{"formula": "rock-salt YN", "sg": "Fm-3m", "case": "Zr substituting for Y, 12.5% Zr", "xc": "r²SCAN", "calculated largest gap near EF [eV]": 0.374, "calculated electronic gap between occupied and empty levels [eV]": 0.000, "experiment": "undoped YN (Fm-3m): band gap 1.5 eV"}
{"formula": "ZrSe2", "sg": "P21/c", "xc": "HSE", "calculated largest gap near EF [eV]": 1.024, "calculated electronic gap between occupied and empty levels [eV]": 1.024, "experiment": "ZrSe2 (P-3m1): band gap 1.2 eV"}
{"formula": "HfSSe", "sg": "P3m1", "case": "neutral Se-on-S antisite, under +1.5% of biaxial strain in the (0001) plane, 27-atom cell", "xc": "LDA", "calculated largest gap near EF [eV]": 0.475, "calculated electronic gap between occupied and empty levels [eV]": 0.475}
{"formula": "hexagonal ordered W₀.₅Mo₀.₅O₂", "sg": "P-6m2", "case": "substitutional Cl impurity at the O site (next to 3 W), 25% Cl-doped", "xc": "LDA", "calculated largest gap near EF [eV]": 0.234, "calculated electronic gap between occupied and empty levels [eV]": 0.000}
{"formula": "ZrSiO4", "sg": "Imm2", "case": "Sb substituting for Zr, under -1.5% of biaxial strain in the (110) plane (on the ordered crystal's own axes), 12.5% Sb", "xc": "PBE0", "remark": "doubtful", "calculated largest gap near EF [eV]": 2.735, "experiment": "undoped ZrSiO4 (amorphous): band gap 6.0 eV"}
{"formula": "trigonal Zn₅CdS₆", "sg": "P3m1", "xc": "r2SCAN+D3(BJ)", "calculated largest gap near EF [eV]": 2.206, "calculated electronic gap between occupied and empty levels [eV]": 2.206}
{"formula": "zincblende gallium nitride", "case": "neutral vacancy on the Ga sublattice, 32 atoms/cell", "xc": "HSE06@PBE", "calculated largest gap near EF [eV]": 1.646, "calculated electronic gap between occupied and empty levels [eV]": 0.954, "cell spin magnetic moment [μB]": 3, "largest atomic spin magnetic moment [μB]": 0.224, "experiment": "undoped GaN (zincblende, F-43m): band gap 3.3 eV (0 K, direct)"}
{"formula": "rhombohedral ordered AlP₀.₄As₀.₆", "sg": "R3m", "case": "substitutional Pb impurity at the Al site (site 2 of 5), substituted fraction x = 1/20", "xc": "HSE03", "calculated largest gap near EF [eV]": 0.840, "calculated electronic gap between occupied and empty levels [eV]": 0.000}
{"formula": "Sc3InN4", "sg": "I4/mmm", "case": "neutral In-on-Sc antisite (site 1 of 2), 40-atom cell", "xc": "vdW-DF-cx", "calculated largest gap near EF [eV]": 0.891, "calculated electronic gap between occupied and empty levels [eV]": 0.891}
{"formula": "platinum diselenide (PtSe₂)", "case": "freestanding sheet", "xc": "GFN1-xTB (tight binding)", "calculated largest gap near EF [eV]": 1.031, "calculated electronic gap between occupied and empty levels [eV]": 1.031}
{"formula": "tetragonal PbLi₄Se₂I₂", "sg": "P4/mmm", "xc": "GGA-PBE", "calculated largest gap near EF [eV]": 0.847, "calculated electronic gap between occupied and empty levels [eV]": 0.847}
{"formula": "HfSTe", "case": "neutral vacancy on the Hf sublattice in a sheet, 36 atoms/cell", "xc": "RPBE", "calculated largest gap near EF [eV]": 0.220, "calculated electronic gap between occupied and empty levels [eV]": 0.220}
{"formula": "trigonal GaSc₂Y₃N₆", "sg": "P3m1", "case": "neutral Sc-on-Y antisite (site 3 of 3), 36 atoms/cell", "xc": "B3LYP", "calculated largest gap near EF [eV]": 1.803, "calculated electronic gap between occupied and empty levels [eV]": 1.803}
{"formula": "orthorhombic ordered Hf₀.₂₅Zr₀.₇₅O₂", "sg": "Pmm2", "case": "substitutional Nb impurity at the Zr site (site 2 of 2), substituted fraction x = 1/6", "xc": "HSEsol", "calculated largest gap near EF [eV]": 3.365, "calculated electronic gap between occupied and empty levels [eV]": 1.534, "cell spin magnetic moment [μB]": 1, "largest atomic spin magnetic moment [μB]": 0.770}
{"formula": "GeHf5N8", "sg": "Pm", "case": "C substituting for N (site 4 of 8), 12.5% C", "xc": "GGA-PBE", "remark": "doubtful", "calculated largest gap near EF [eV]": 0.923}
{"formula": "orthorhombic calcium sulfate (CaSO₄)", "sg": "Pmn2₁", "case": "neutral vacancy on the Ca sublattice, 24 atoms/cell", "xc": "vdW-DF-cx", "calculated largest gap near EF [eV]": 6.080, "calculated electronic gap between occupied and empty levels [eV]": 0.000}
{"formula": "orthorhombic ordered Sn₀.₇₅Ge₀.₂₅O₂", "sg": "Cmmm", "case": "neutral Ge-on-Sn antisite (site 1 of 2), 48 atoms/cell", "xc": "HSEsol", "calculated largest gap near EF [eV]": 2.465, "calculated electronic gap between occupied and empty levels [eV]": 2.465}
{"formula": "zincblende Si₀.₅Ge₀.₅", "case": "substitutional Al impurity at the Si site, substituted fraction x = 1/16", "xc": "PW91", "calculated largest gap near EF [eV]": 0.570, "calculated electronic gap between occupied and empty levels [eV]": 0.000, "experiment": "Si0.5Ge0.5 (alloy, amorphous): optical gap 1.45 eV (film, hydrogenated a-Si,Ge:H, about 50 at.% Ge, glow discharge, Tauc plot)"}
{"formula": "trigonal ordered W₀.₅Mo₀.₅SeTe", "sg": "P3m1", "case": "neutral W-on-Mo antisite, 24 atoms/cell", "xc": "LDA", "calculated largest gap near EF [eV]": 0.520, "calculated electronic gap between occupied and empty levels [eV]": 0.520}
{"formula": "monoclinic ordered MoS₁.₇₅Se₀.₂₅", "sg": "Pm", "case": "neutral vacancy on the S sublattice (site 5 of 7), 24 atoms/cell", "xc": "HSE06@PBE", "calculated largest gap near EF [eV]": 0.681, "calculated electronic gap between occupied and empty levels [eV]": 0.681}
{"formula": "beta-GaInO₃", "xc": "PBE+D3", "calculated largest gap near EF [eV]": 1.785, "calculated electronic gap between occupied and empty levels [eV]": 1.785, "experiment": "band gap 3.3 eV (β-Ga2O3 type, approximate)"}
{"formula": "W3MoS7Se", "sg": "P3m1", "xc": "r²SCAN", "calculated largest gap near EF [eV]": 0.793, "calculated electronic gap between occupied and empty levels [eV]": 0.793}
{"formula": "rhombohedral ordered PbS₀.₇₅Se₀.₂₅", "sg": "R-3m", "xc": "HSE", "calculated largest gap near EF [eV]": 0.749, "calculated electronic gap between occupied and empty levels [eV]": 0.749}
{"formula": "monoclinic Al₄GaYN₆", "sg": "Cm", "case": "substitutional Si impurity at the Al site (site 2 of 4), substituted fraction x = 1/8", "xc": "LDA", "calculated largest gap near EF [eV]": 2.391, "calculated electronic gap between occupied and empty levels [eV]": 0.000}
{"formula": "K2NiF4", "sg": "Fmmm", "case": "neutral F vacancy (next to 1 Ni), 28-atom cell", "xc": "GGA-PBEsol", "calculated largest gap near EF [eV]": 0.351, "calculated electronic gap between occupied and empty levels [eV]": 0.066}
{"formula": "rutile magnesium fluoride", "case": "substitutional Au impurity at the Mg site, 1-in-8 doping, with +1.5% equibiaxial strain parallel to (001)", "xc": "GGA-PBE", "calculated largest gap near EF [eV]": 2.347, "calculated electronic gap between occupied and empty levels [eV]": 0.510, "experiment": "undoped MgF2 (P42/mnm): band gap 12.2 eV"}
{"formula": "monoclinic BiSnSbTe₄", "sg": "C2/m", "case": "neutral vacancy on the Bi sublattice, 42 atoms/cell", "xc": "rev-vdW-DF2", "calculated largest gap near EF [eV]": 0.336, "calculated electronic gap between occupied and empty levels [eV]": 0.000}
{"formula": "trigonal LiSbTe₂", "sg": "P-3m1", "case": "neutral vacancy on the Te sublattice, 36 atoms/cell", "xc": "rev-vdW-DF2", "calculated largest gap near EF [eV]": 0.436, "calculated electronic gap between occupied and empty levels [eV]": 0.436}
{"formula": "triclinic Si₈CGe₇", "sg": "P1", "xc": "GFN1-xTB (tight binding)", "calculated largest gap near EF [eV]": 0.310, "calculated electronic gap between occupied and empty levels [eV]": 0.310}
{"formula": "hexagonal Cd₃SeTe₂", "sg": "P6₃mc", "xc": "HSE06@PBE", "calculated largest gap near EF [eV]": 0.896, "calculated electronic gap between occupied and empty levels [eV]": 0.896}
{"formula": "Ba2ScTaO6", "sg": "Amm2", "case": "P substituting for O (next to 2 Ta), 1 in 18", "xc": "HSEsol", "calculated largest gap near EF [eV]": 1.259, "calculated electronic gap between occupied and empty levels [eV]": 0.000, "cell spin magnetic moment [μB]": 1, "largest atomic spin magnetic moment [μB]": 0.354, "experiment": "undoped Ba2ScTaO6 (Fm-3m): band gap 4.66 eV (powder, diffuse reflectance)"}
{"formula": "rhombohedral SnTiMn₂O₆", "sg": "R3", "case": "substitutional Sc impurity at the Ti site, substituted fraction x = 1/4", "xc": "GGA-PBE", "calculated largest gap near EF [eV]": 0.728, "calculated electronic gap between occupied and empty levels [eV]": 0.000}